First-principles data

Task: estimate the AM05 result for half-Heusler TiCoSb.
Answer: B0 157 GPa

Task: estimate the rVV10 result for hexagonal Ti5Si3 (P63/mcm).
Answer: site-resolved spin magnetic moment of Ti 0.00 μ_B

Q: What does r2SCAN0 give for rhombohedral K2Ca(CO3)2 (R-3m)?
A: The elastic stiffness constant C33 is 56.4 GPa, the elastic stiffness constant C44 is 14.8 GPa and the elastic stiffness constant C66 is 45.5 GPa.

Q: What does r2SCANh give for bertrandite Be4Si2O7(OH)2?
A: The elastic stiffness constant C33 is 244 GPa, the elastic stiffness constant C44 is 97.6 GPa and the elastic stiffness constant C66 is 66.0 GPa.

Task: estimate the r2SCAN+D4 result for orthorhombic Mo2BC (Cmcm).
Answer: B0 340 GPa

Q: What does r2SCAN+U give for kagome-staircase Ni3V2O8?
A: The isotropic shear modulus is 70.7 GPa, the isotropic Young's modulus is 182 GPa, the ν (polycrystalline) is 0.287, the elastic stiffness constant C11 is 227 GPa, the elastic stiffness constant C12 is 94.2 GPa and the elastic stiffness constant C13 is 92.0 GPa.

Task: estimate the HISS result for α-MoO3 (r2SCAN+rVV10 optimized structure).
Answer: calculated minimum direct energy gap 4.93 eV
Experiment gives MoO3 (orthorhombic alpha-MoO3, Pnma) a smallest direct gap of 3.2 eV (nanostructure, diffuse reflectance spectroscopy).

Q: What does rev-vdW-DF2 give for orthorhombic LiInS2 (Pna21)?
A: The calculated band gap is 2.14 eV.
As measured, it has a band gap of 3.57 eV (orthorhombic wurtzite-type (beta-NaFeO2 type), single crystal, 300 K, optical absorption edge).

Q: What does DFT (LDA) give for beta-Ag2Te?
A: The cell length a is 7.729 Å, the unit-cell parameter b is 4.350 Å, the unit cell dimension c is 8.896 Å and the lattice parameter β is 122.46 °.
In experiments on it, a = 8.162, b = 4.467, c = 8.973 Å (monoclinic beta phase, P21/c setting, on the paper's own axes).

Task: estimate the r2SCAN+rVV10 result for rock-salt RbCl (Fm-3m).
Answer: cell length a 6.547 Å
Measurements on RbCl (Fm-3m) find a = 6.57 Å (NaCl structure).

Task: estimate the HSE06+D3 result for orthorhombic Re2O7 (P212121) (remark: D3 may have made this false).
Answer: formation energy -1.39 eV per atom
As measured, it has a formation enthalpy of -1238 kJ/mol (298 K).

Task: estimate the vdW-DF2 result for rock-salt MnO.
Answer: TO phonon wavenumber at the Brillouin zone centre 148 cm^-1
Experiment gives it a zone-centre TO phonon of 268 cm⁻¹ (298 K, infrared absorption).

Q: What does DFT (LDA) give for BaNiF4 (Cmc21)?
A: The formation energy is -2.97 eV per atom.

Q: What does r2SCAN0 give for wolframite-type ZnWO4 (remark: the highest polar mode's)?
A: The TO phonon wavenumber at the Brillouin zone centre is 908 cm^-1.

Task: estimate the revTPSS result for filled skutterudite PrRu4P12.
Answer: cell length a 8.039 Å
As measured, PrRu4P12 (Im-3) has a = 8.052 Å (filled skutterudite).

Task: estimate the revPBE+D3 result for B2 RuAl (Pm-3m).
Answer: isotropic shear modulus 124 GPa, isotropic Young's modulus 315 GPa, ν (polycrystalline) 0.269, elastic stiffness constant C11 356 GPa, elastic stiffness constant C12 164 GPa and elastic stiffness constant C13 164 GPa
Experiment gives it a shear modulus of 106 GPa (polycrystal, experimental column of Table 8), a Young's modulus of 267 GPa and a Poisson's ratio of 0.28 (polycrystal, experimental column of Table 8).

Q: What does optB86b-vdW give for orthorhombic Ni3B (Pnma)?
A: The cell length a is 5.155 Å, the unit-cell parameter b is 6.598 Å and the unit cell dimension c is 4.374 Å.
Measurements on it find a = 5.227, b = 6.613, c = 4.39 Å (powder XRD, on the paper's own axes).

Task: estimate the HSE06+D3 result for Mg3Al2Si3O12 (Ia-3d).
Answer: isotropic shear modulus 98.3 GPa, isotropic Young's modulus 250 GPa, ν (polycrystalline) 0.272, elastic stiffness constant C11 315 GPa, elastic stiffness constant C12 117 GPa and elastic stiffness constant C13 117 GPa
As measured, Mg3Al2Si3O12 (Ia-3d) has a shear modulus of 90 GPa (garnet, 298 K), a Poisson's ratio of 0.27 (pyrope, 298 K), a C11 of 296.2 GPa (pyrope, garnet, single crystal, 298 K) and a C12 of 111.1 GPa (pyrope, garnet, single crystal, 298 K).

Q: What does DFT-HSE06 give for zircon-type LuVO4 (I41/amd)?
A: The calculated minimum direct energy gap is 4.59 eV.
Experiment gives it a band gap of 3.87 eV (luminescence excitation spectra).

Task: estimate the SCAN result for chalcopyrite AgGaS2 (I-42d).
Answer: formation energy -0.60 eV per atom
Measurements on it find a formation enthalpy of -302.8 kJ/mol (298 K, EMF).

Q: What does r2SCAN+D3 give for hexagonal La3CuGeSe7 (P63)?
A: The cell length a is 10.709 Å and the unit cell dimension c is 6.148 Å.
Measurements on it find a = 10.62 Å (hexagonal).

Q: What does DFT-PBE give for monoclinic K3YF6 (remark: without LO-TO splitting)?
A: The ω_max(Γ) is 443 cm^-1.

Q: What does r2SCANh give for B1 MgS (remark: without LO-TO splitting)?
A: The ω_max(Γ) is 237 cm^-1.
When it is measured, the highest zone-centre phonon is 240 cm⁻¹ (infrared spectroscopy).

Task: estimate the BLYP result for FeCr2O4 (Fd-3m).
Answer: magnetic moment 0.29 μ_B/atom
In the lab, FeCr2O4 (Fd-3m) shows a saturation moment per atom of 0.11 μB (spinel).